According to PET-OMat-S (machine-learned potential), SnNi2Co2Ge (space group Pmc21, #26) has a compression modulus of 160 GPa.
At the r2SCAN level, Cu2ZnO4 (space group I41/a) (+2.4% biaxial strain in the (001) plane, other dimensions held) shows an average nearest-neighbor distance of 1.891 Å, a shortest Cu–X distance (X in the first shell) of 1.843 Å and a longest Cu–X distance (X = first-shell neighbor) of 1.852 Å.
At the PET-OMat-S (machine-learned potential) level, SnSr3H2 (space group Cmcm, #63) (remark: without LO-TO splitting) shows a highest optical phonon frequency at Γ of 974 cm^-1.
At the PBEsol level, Ga5Al3As8 (space group Amm2) shows a computed lowest direct bandgap of 0.915 eV.
According to PBEsol, Mn3TeO6 (space group R-3, #148) has a maximum atom-resolved spin moment of 4.337 Bohr magnetons.
At the PBEsol level, InAl2As3 (space group Imm2) (-1% uniaxial strain along [001]) shows a directionally averaged hole effective mass (harmonic mean) of 0.184 m0, an elastic strain energy of 0.476 meV atom⁻¹ and a uniaxial stress σ (positive in tension) of -0.608 GPa.
At the SCAN level, Ag6Si2O7 (space group P2/c, #13) (+3% uniaxial strain along [010]) shows a median energy of optical excitations of 5.794 eV.
At the PBEsol level, PbCd2Te3 (space group P3m1) (remark: doubtful) shows an electron band mass of 0.54 m0.
According to OFR2, Li2PtF6 (space group Fm-3m) has an electron band mass of 1.25 m0.
At the MACE-MPA-0+D3(BJ) (machine-learned potential) level, CO2 phase III (remark: without LO-TO splitting) shows a highest optical phonon frequency at Γ of 2341 cm^-1. In the lab, CO2 (alpha-CO2 (cubic), Pa-3) shows a highest zone-centre phonon of 2344 cm⁻¹ (film, 65 K, infrared transmission spectroscopy).
At the AM05 level, WC-type RuB (-0.8% uniaxial strain along [11-20]) shows a density of electronic states g(E) within roughly 0.2 eV on either side of the Fermi level of 0.276 states/eV per atom and an average electron speed at the Fermi level of 6.595 10⁵ m/s.
According to PBEsol, 211 MAX phase AlV2C (-2.4% biaxial strain in the (11-20) plane) has an atomic volume of 11.3 Å³/atom.
At the PET-OMat-S (machine-learned potential) level, AlAu6Pd (space group I4/mmm, #139) shows an atomic volume of 17.2 Å³/atom.
According to r2SCAN, Y4SnSbS2 (space group P2/m) (-0.8% biaxial strain in the (010) plane) has a longest S–X distance (X = first-shell neighbor) of 2.893 Å and an out-of-plane strain normal to (010) of 0.619 %.
According to MACE-MPA-0 (machine-learned potential), SnZnMg2Se4 (space group Pmm2, #25) has a frequency of the lowest Γ-point optical mode (negative values denote imaginary frequencies) of -63.45 cm^-1.
According to GW (G₀W₀@r2SCAN), cubic HfPbO3 (space group Pm-3m, #221) has a computed lowest direct bandgap of 3.241 eV and a median energy of optical excitations of 6.978 eV. As measured, HfPbO3 (perovskite, Pbam) has a band gap of 3.4 eV (optical measurement).